ordered GaSe0.5S0.5, atomically thin sheet, biaxial in-plane strain ε = +0.5% by PBE → computed min. direct gap 2.028 eV
tetragonal ordered In0.75Ga0.25Te (#97), (001) in-plane biaxial strain of +4.5%, no out-of-plane cell relaxation by PET-MAD-S 1.6 (machine-learned potential) → E_strain 17.73 meV per atom, avg. in-plane stress (+ = tension) 1.791 GPa
ordered GaSe0.25S0.75, atomically thin sheet, uniaxial strain ε_yy = -1.6%, y in-plane and ⊥ shortest lattice vector by r2SCAN → electron band mass 0.32 m_0
PbZrO3 (Amm2), +1% uniaxial strain along [010] by PBE → electron band mass 0.36 m_0
LaBiAl2O6 (Fm-3m) by TPSS (remark: doubtful: it includes the strain energy of another functional's geometry) → E_f -2.80 eV/atom
cubic sodium selenoantimonate, (001) plane strained biaxially by +2.4% by PBE+D3(BJ) → E_strain 3.514 meV per atom, avg. in-plane stress (+ = tension) 0.981 GPa
trigonal Ba2LaFe3O9 (#164), uniaxial strain ∥ [11-20]: -1% by LDA → total magnetic moment per atom 0.62 μB/atom
tetragonal ordered Mg0.5Hg0.5S (#115), (001) plane strained biaxially by -2.4% by PET-MAD-S 1.6 (machine-learned potential) → atomic volume 24.0 Å3/atom
orthorhombic AuTe2Cl (#63), at 2 GPa by PET-OMat-S (machine-learned potential) → atomic volume 26.6 Å3/atom; vs experiment: AuTe2Cl (Cmcm) at ambient pressure: volume = 26.16 Å³/atom (diffraction)
orthorhombic ordered Si0.5Ge0.5 (#38), (100) plane strained biaxially by +2.4% by PBE+SOC → atomic volume 23.0 Å3/atom
monoclinic Mo2Re2ZnAl (#8), (100) plane strained biaxially by +2.4% by PBEsol → a 9.266 Å, unit-cell edge length b 3.200 Å, lattice parameter c 6.425 Å, ρ 12.21 g/cm³, mean nearest-neighbor separation 2.646 Å, minimum first-shell distance around Zn 2.703 Å
orthorhombic ordered AlP0.75As0.25 (#38), lattice parameters set to Al4P3Sb values by GFN1-xTB (tight binding) → lowest ω_opt(Γ) (< 0 if imaginary) 71.76 cm⁻¹
SrAl2ZrO6 (P4/mmm), at 9 GPa by PBEsol → volume change -3.906 %
tetragonal RuPdGe (#129), (001) plane strained biaxially by +1.5% by PBEsol → total magnetic moment per atom 0.00 μB/atom
trigonal GeSSe (#156) by PBE+D3(BJ) → lowest ω_opt(Γ) (< 0 if imaginary) 143.1 cm⁻¹
tetragonal perovskite PTO by PBEsol (remark: doubtful) → electron band mass 0.77 m_0
orthorhombic LaNiInGa (#65) by rSCAN → density of states within about 0.2 eV of the Fermi energy 0.668 states/eV per atom
monoclinic TaNbNi2Al4 (#8), (001) plane strained biaxially by +2.25% by PBE → density of states within about 0.2 eV of the Fermi energy 0.782 states/eV per atom
hcp Mg (P63/mmc) by LDA+SOC → mean Fermi speed 10.09 10⁵ m/s
monoclinic Ta6WC7 (#12) by MACE-MPA-0 (machine-learned potential) → K_0 387 GPa
tetragonal ordered Hf0.5Ti0.5O2 (#115), at 12 GPa by PBEsol (remark: doubtful) → electron band mass 0.96 m_0
orthorhombic TaW2MoS8 (#25) by rVV10 → density of states within about 0.4 eV of the Fermi energy 0.217 states/eV per atom
trigonal BaSi2 (P-3m1), -1.5% biaxial strain in the (0001) plane by revPBE → density of states within about 0.2 eV of the Fermi energy 0.295 states/eV per atom, mean Fermi speed 5.554 10⁵ m/s, E_strain 4.150 meV per atom, avg. in-plane stress (+ = tension) -1.821 GPa
orthorhombic ordered Si0.5Ge0.25Sn0.25 (#25) by revTPSS (remark: doubtful: the gap is so narrow that the bands may be crossed or inverted) → computed min. direct gap 0.312 eV